Computed values

Task: estimate the GGA-PBEsol result for chalcopyrite-type LiPN2 (-1% uniaxial deformation along [100]).
Answer: longitudinal speed of sound in a polycrystal 9.627 km/s, transverse speed of sound in a polycrystal 5.807 km/s and elastic Debye temperature 910.8 K

Q: What does GGA-PBE give for B1 LiF?
A: The longitudinal speed of sound in a polycrystal is 7.111 km/s, the transverse speed of sound in a polycrystal is 4.269 km/s and the elastic Debye temperature is 691.8 K.
Experiment gives it a longitudinal speed of sound of 7.15 km/s (rock salt, polycrystal), a transverse speed of sound of 4.285 km/s (rock salt, 297 K, adiabatic, Hill average from single-crystal constants, resonance) and a Debye temperature of 700 K (273 K, from elastic constants).

Task: estimate the vdW-DF2 result for Sc6InSnC2 [Fm-3m].
Answer: longitudinal speed of sound in a polycrystal 6.447 km/s, transverse speed of sound in a polycrystal 4.005 km/s and elastic Debye temperature 486.6 K

Q: What does GGA-PBEsol give for Cu2YLaO4 [#10] (remark: doubtful: it relaxed to a cell whose proportions differ from the given one's by over 8%)?
A: The longitudinal speed of sound in a polycrystal is 5.484 km/s, the transverse speed of sound in a polycrystal is 2.403 km/s and the elastic Debye temperature is 318.2 K.

Q: What does GGA-PBEsol give for rock-salt MgO (-0.5% biaxial strain parallel to (001))?
A: The longitudinal speed of sound in a polycrystal is 9.607 km/s, the transverse speed of sound in a polycrystal is 5.953 km/s and the elastic Debye temperature is 929.1 K.
Experiment gives MgO (periclase, Fm-3m) a longitudinal speed of sound of 9.7 km/s (298 K, isotropic aggregate (VRH)). Experiment gives unstrained MgO (Fm-3m) a Debye temperature of 946 K (calorimetric, low-temperature limit). Experiment gives unstrained MgO (rock salt, Fm-3m) a transverse speed of sound of 6.014 km/s (300 K, Hill average of single-crystal constants, ultrasonic pulse).

Q: What does GGA-PBEsol give for Sn4Ni4Ti3Zr [#215]?
A: The longitudinal speed of sound in a polycrystal is 5.588 km/s, the transverse speed of sound in a polycrystal is 3.142 km/s and the elastic Debye temperature is 402.2 K.

Q: What does GGA-PBEsol give for GaBAs2 [#115] (-1.2% uniaxial deformation along [110])?
A: The longitudinal speed of sound in a polycrystal is 5.915 km/s, the transverse speed of sound in a polycrystal is 3.538 km/s and the elastic Debye temperature is 446.7 K.

Q: What does GGA-PBEsol give for antifluorite Na2S [#225] (+2% biaxial strain parallel to (001))?
A: The longitudinal speed of sound in a polycrystal is 5.205 km/s, the transverse speed of sound in a polycrystal is 3.098 km/s and the elastic Debye temperature is 356.4 K.

Task: estimate the PET-OMAD-S (machine-learned potential) result for Ca2Si [#225].
Answer: longitudinal speed of sound in a polycrystal 5.993 km/s, transverse speed of sound in a polycrystal 3.377 km/s and elastic Debye temperature 361.4 K

Task: estimate the PET-OMAD-S (machine-learned potential) result for NbTaMo2 [Fm-3m].
Answer: longitudinal speed of sound in a polycrystal 4.857 km/s, transverse speed of sound in a polycrystal 2.133 km/s and elastic Debye temperature 282.8 K

Q: What does GGA-PBEsol give for rock-salt SrO [#225]?
A: The longitudinal speed of sound in a polycrystal is 5.847 km/s, the transverse speed of sound in a polycrystal is 3.433 km/s and the elastic Debye temperature is 441.4 K.
Experimentally, it has a longitudinal speed of sound of 5.674 km/s (300 K, Hill average of single-crystal elastic constants), a transverse speed of sound of 3.43 km/s (rock salt, single crystal, 300 K, Hill average from single-crystal constants, ultrasonic pulse) and a Debye temperature of 437.8 K (rock salt, 298 K, from elastic constants, Hill average of single-crystal elastic constants, ultrasonic pulse).

Task: estimate the LDA result for Na3RbBr4 [#221].
Answer: longitudinal speed of sound in a polycrystal 3.292 km/s, transverse speed of sound in a polycrystal 1.779 km/s and elastic Debye temperature 193.3 K

Task: estimate the GGA-PBEsol result for Sr4Se3S [#221].
Answer: longitudinal speed of sound in a polycrystal 4.455 km/s, transverse speed of sound in a polycrystal 2.624 km/s and elastic Debye temperature 281.5 K

Task: estimate the GGA-PBEsol result for HfTiSi4 [F222].
Answer: longitudinal speed of sound in a polycrystal 6.835 km/s, transverse speed of sound in a polycrystal 4.181 km/s and elastic Debye temperature 559.6 K

Task: estimate the GGA-PBEsol result for Li2PdO2 [Immm] (-1.5% uniaxial strain along [010]).
Answer: longitudinal speed of sound in a polycrystal 5.787 km/s, transverse speed of sound in a polycrystal 3.074 km/s and elastic Debye temperature 471.8 K

Q: What does GGA-PBEsol give for AuCs [#221] (-1% biaxial strain parallel to (001))?
A: The longitudinal speed of sound in a polycrystal is 1.885 km/s, the transverse speed of sound in a polycrystal is 1.045 km/s and the elastic Debye temperature is 105.6 K.
Measurements on unstrained AuCs (CsCl type, Pm-3m) find a Debye temperature of 72 K (from Moessbauer data, at 1 bar, Au-197 Moessbauer).

Task: estimate the GGA-PBEsol result for Li2ZnGe [F-43m].
Answer: longitudinal speed of sound in a polycrystal 5.019 km/s, transverse speed of sound in a polycrystal 3.127 km/s and elastic Debye temperature 425.6 K

Task: estimate the PET-OMAD-S (machine-learned potential) result for BaB6 [#221].
Answer: longitudinal speed of sound in a polycrystal 8.866 km/s, transverse speed of sound in a polycrystal 5.805 km/s and elastic Debye temperature 852.9 K
In the lab, it shows a Debye temperature of 824 K.

Q: What does GGA-PBEsol give for c-BN?
A: The longitudinal speed of sound in a polycrystal is 16.04 km/s, the transverse speed of sound in a polycrystal is 10.52 km/s and the elastic Debye temperature is 1902 K.
Experiment gives it a longitudinal speed of sound of 16000 m/s (zinc blende, orientational average, inelastic X-ray scattering), a transverse speed of sound of 10780 m/s (zincblende, orientational average, from measured elastic moduli) and a Debye temperature of 1700 K (zincblende, derived from infrared spectrum, infrared spectroscopy).

Task: estimate the GGA-PBEsol result for zinc-blende CdSe [#216] (-1.6% biaxial strain parallel to (001)).
Answer: longitudinal speed of sound in a polycrystal 3.616 km/s, transverse speed of sound in a polycrystal 1.622 km/s and elastic Debye temperature 179.5 K
In the lab, unstrained CdSe (P63mc) shows a longitudinal speed of sound of 3.57 km/s (single crystal, low temperature, resonant Brillouin scattering), a transverse speed of sound of 1.59 km/s and a Debye temperature of 180 K.

Q: What does PET-OMAD-S (machine-learned potential) give for AlB2N3 [#36]?
A: The longitudinal speed of sound in a polycrystal is 12.63 km/s, the transverse speed of sound in a polycrystal is 7.584 km/s and the elastic Debye temperature is 1295 K.

Q: What does PET-OMAD-S (machine-learned potential) give for α-CsCl [Pm-3m] (at 4.5 GPa)?
A: The longitudinal speed of sound in a polycrystal is 3.695 km/s, the transverse speed of sound in a polycrystal is 2.038 km/s and the elastic Debye temperature is 221.4 K.
When CsCl (CsCl structure, Pm-3m) at ambient pressure is measured, the longitudinal speed of sound is 2.839 km/s (polycrystal, derived from elastic constants and density, VRH average) and the Debye temperature is 168 K (from elastic constants, near 0 K). When CsCl (CsCl type, Pm-3m) at ambient pressure is measured, the transverse speed of sound is 1.586 km/s (298 K, Hill average from single-crystal constants, ultrasonic pulse).

Q: What does PET-OMAD-S (machine-learned potential) give for C15 Pd2Ca [#227]?
A: The longitudinal speed of sound in a polycrystal is 4.546 km/s, the transverse speed of sound in a polycrystal is 2.290 km/s and the elastic Debye temperature is 289.9 K.

Q: What does GGA-PBEsol give for CdCaC2O6 [#148]?
A: The longitudinal speed of sound in a polycrystal is 5.922 km/s, the transverse speed of sound in a polycrystal is 2.931 km/s and the elastic Debye temperature is 430.1 K.

Task: estimate the GGA-PBEsol result for pyrite-type OsSe2.
Answer: longitudinal speed of sound in a polycrystal 5.519 km/s, transverse speed of sound in a polycrystal 3.235 km/s and elastic Debye temperature 411.3 K

Q: What does GGA-PBEsol give for SnGe [F-43m] (-3% biaxial strain in the (001) plane)?
A: The longitudinal speed of sound in a polycrystal is 4.231 km/s, the transverse speed of sound in a polycrystal is 2.318 km/s and the elastic Debye temperature is 254.7 K.

Q: What does PET-OMAD-S (machine-learned potential) give for HfSTe [#216]?
A: The longitudinal speed of sound in a polycrystal is 2.869 km/s, the transverse speed of sound in a polycrystal is 1.500 km/s and the elastic Debye temperature is 167.4 K.

Task: estimate the SevenNet-l3i5 (machine-learned potential) result for PtHfSi [#216].
Answer: longitudinal speed of sound in a polycrystal 4.060 km/s, transverse speed of sound in a polycrystal 1.710 km/s and elastic Debye temperature 216.1 K

Q: What does PET-OMAD-S (machine-learned potential) give for fcc Al (external pressure of 10 GPa)?
A: The longitudinal speed of sound in a polycrystal is 7.954 km/s, the transverse speed of sound in a polycrystal is 4.258 km/s and the elastic Debye temperature is 578.6 K.
When Al (Fm-3m) at ambient pressure is measured, the longitudinal speed of sound is 6350 m/s (ultrasonic), the transverse speed of sound is 3000 m/s and the Debye temperature is 375 K.

Task: estimate the GGA-PBEsol result for CuAu-ordered GaAlAs2 [P-4m2] (-0.8% uniaxial strain along [001]).
Answer: longitudinal speed of sound in a polycrystal 5.299 km/s, transverse speed of sound in a polycrystal 3.026 km/s and elastic Debye temperature 353.5 K

Task: estimate the PET-OMAD-S (machine-learned potential) result for Al4AsP3 [P-43m].
Answer: longitudinal speed of sound in a polycrystal 6.978 km/s, transverse speed of sound in a polycrystal 3.859 km/s and elastic Debye temperature 463.7 K

Q: What does PET-OMAD-S (machine-learned potential) give for rock-salt CsF [Fm-3m] (at 3 GPa)?
A: The longitudinal speed of sound in a polycrystal is 3.270 km/s, the transverse speed of sound in a polycrystal is 1.540 km/s and the elastic Debye temperature is 179.2 K.
Measurements on CsF (Fm-3m) at ambient pressure find a Debye temperature of 245 K (from measurements near half the Debye temperature).